Computed values

monoclinic ScZrFeSiGe (Cm, #8)
functional: r²SCAN
cell volume per atom: 16 Å³/atom

tetragonal Ba₂CuSi₂O₇ (P4̄2₁m, #113)
functional: HSE06
cell volume per atom: 15 Å³/atom
measured: volume = 15.19 Å³/atom (diffraction)